First-principles data

crystal & symmetry & system & theory & remark & result & experimental value \\
\hline
Zn₂MnN₃ (100) & Cmc2₁ & 14.1-Å-thick slab & HSE03 & not the ground state; doubtful: this k-mesh is coarse for a metal & electron affinity 4.37 eV & - \\
Ni₂MgTe₃ & P6₃22 & - & DFT (PBEsol) & - & volume per atom 20.1 Å³/atom & - \\
Zn₃Au₂Y₃ & - & slab cut parallel to the (010) plane, slab thickness of about 10 Å, indexed in the ordered cell, Y atoms nearest the surface replaced with Gd & DFT (PBEsol) & - & E_vac − EF 3.16 eV & - \\
Sn₂Ni₃Sc₂ & R3m & neutral Ni vacancy defect (8-fold site), 28-atom supercell & HSE06 hybrid DFT & - & mean density of states in a window of roughly ±0.4 eV centred on EF 0.517 states/eV per atom & - \\
Rh2Ni & P-3m1 & (10-10) surface, 4.6 Å film & HSE06 hybrid DFT & - & magnetic moment per atom 1.14 μ_B/atom & - \\
Sr₂Ba₂P₂O (100) & I4/mmm & 12.1-Å-thick slab & HSE06 hybrid DFT & - & ionization potential 2.43 eV & - \\
Al₅InAs₆ & C2 & neutral antisite As on the In sublattice, 48-atom supercell & GW (G0W0@PBE) & doubtful & calculated largest Eg near the Fermi energy 0.828 eV & - \\
TiPt3S3Te5 & Cm & - & r2SCAN+D3(BJ) & - & density ρ 8.041 g cm⁻³; mean nearest-neighbour distance 2.511 Å; unit-cell edge length a 23.66 Å; cell length b 3.767 Å; c 6.373 Å; ∠(a, c) of the conventional cell 96.06 degrees & - \\
Al₂GaRu₃ (010) & Cmmm & 6.3-Å-thick slab & r2SCAN meta-GGA & - & E_vac − EF 4.81 eV & - \\
Pt₂TiTa₂Se₁₀ & P1 & neutral Se vacancy defect (site 3 of 10), 30-atom supercell & HSE06+D3(BJ) & - & mean density of states in a window of roughly ±0.4 eV centred on EF 0.246 states/eV per atom & - \\
RuLaMgBaO₆ & I4̄ & Cs incorporated on the Ba sublattice, 1 out of 4 & DFT (PBEsol) & not the ground state & energy of substitution 4.65 eV & - \\
RuW₂Ta₃ & P4/mmm & - & r2SCAN meta-GGA & - & volume per atom 16.5 Å³/atom & - \\
ZnNb₄C₂P & P6̄m2 & Ga incorporated on the Zn sublattice, 1 out of 4 & r2SCAN meta-GGA & - & mean density of states in a window of roughly ±0.4 eV centred on EF 0.338 states/eV per atom & - \\
Zn₂CdSSe₂ (100) & I4̄m2 & 10.0-Å-thick slab & SCAN+rVV10 & - & electron affinity 4.02 eV & - \\
Pd₂V₃ & I4/mmm & Ti incorporated on the vanadium sublattice (13-fold site), 1 out of 15 & r2SCAN meta-GGA & - & energy of substitution -0.45 eV & - \\
Pt₂TiS₂Se₄ & P3̄m1 & - & GFN1-xTB (tight binding) & doubtful: it relaxed to a cell whose proportions differ from the given one's by over 8% & mean density of states in a window of roughly ±0.4 eV centred on EF 1.008 states/eV per atom & - \\
Pt₂Si & P31m & vanadium incorporated on the Pt sublattice (4-fold site), 1 out of 18 & DFT (PBEsol) & - & mean density of states in a window of roughly ±0.4 eV centred on EF 0.318 states/eV per atom; spin polarisation in the vicinity of the Fermi level 10.52 %; total spin moment per cell 2.128 Bohr magnetons; largest local magnetic moment (spin contribution) 1.399 Bohr magnetons & - \\
Sc₃P & Pnma & - & PET-OMat-S (machine-learned potential) & - & ΔHf -0.82 eV/atom & - \\
ZrHfB₄ & P6/mmm & - & MACE-MPA-0 (machine-learned potential) & - & shear modulus (VRH average) 221.3 GPa; Hill Young's modulus EH 510.9 GPa; single-crystal elastic constant C11 550.2 GPa; single-crystal elastic constant C12 78.40 GPa; single-crystal elastic constant C13 139.3 GPa; single-crystal elastic constant C33 410.8 GPa & ZrHfB4 (alloy, P6/mmm): Young's modulus = 528.2 GPa (98% dense, micro-indentation) \\
B₃NPAs & Cm & neutral antisite B on the As sublattice, 24-atom supercell & DFT (PBEsol) & - & mean density of states in a window of roughly ±0.4 eV centred on EF 0.091 states/eV per atom & - \\
CoCl3 & - & neutral Cl-on-Co antisite in a sheet, 32-atom cell & DFT (PBEsol) & - & electron affinity 6.26 eV & - \\
In₂Ti₇ScC₄P₂ & Aem2 & two widely spaced dopants & HSE06 hybrid DFT & doubtful: it includes the strain energy of another functional's geometry & pairwise interaction energy ΔE_int (positive = repulsive) -0.077 eV & - \\
AlNbTiN (112̄0) & P6̄m2 & 7.5-Å-thick slab & DFT (PBEsol) & - & mean density of states in a window of roughly ±0.2 eV centred on EF 0.721 states/eV per atom & - \\
Al₃Sc₄N₇ & Cm & neutral Al vacancy defect (site 3 of 3), 42-atom host supercell, chemical potentials taken from the elemental phases & r2SCAN+rVV10 & - & formation energy 7.94 eV & - \\
Ga₃Pt₄Sr₂Sb & P4̄m2 & neutral antisite Sb on the Ga sublattice (4-fold site), 30-atom host supercell, chemical potentials taken from the elemental phases & DFT (PBEsol) & - & formation energy 0.51 eV & - \\
NbTaSrBa₃O₉ & P3m1 & - & DFT-LDA & - & orientationally averaged effective hole mass (harmonic average) 1.515 m_0 & - \\
Zn₃Se₂Te (100) & I4̄m2 & 6.1-Å-thick slab & HSE06 hybrid DFT & - & ionization potential 5.87 eV & - \\
ZrMgGe₂O₇ & C2 & neutral O vacancy defect (site 3 of 4), 33-atom host supercell, chemical potentials taken from the elemental phases & DFT (PBEsol) & - & formation energy 2.94 eV & - \\
Ga8Se3S5 & P3m1 & neutral S-on-Se antisite (site 3 of 3), 48-atom cell, from the pure elements & r2SCAN+rVV10 & doubtful: it includes the strain energy of another functional's geometry & formation energy -0.35 eV & - \\
TiTaMnIr & - & (110) film, about 9 Å thick & SCAN+rVV10 & doubtful & E_vac − EF 4.65 eV & - \\
HfSrO₃ & P4/mbm & - & SevenNet-0 (machine-learned potential) & - & volume per atom 14.0 Å³/atom & - \\
Al₄Au₈Y & C2/m & neutral interstitial C, 26-atom supercell & HSE06 hybrid DFT & - & mean density of states in a window of roughly ±0.4 eV centred on EF 0.257 states/eV per atom & - \\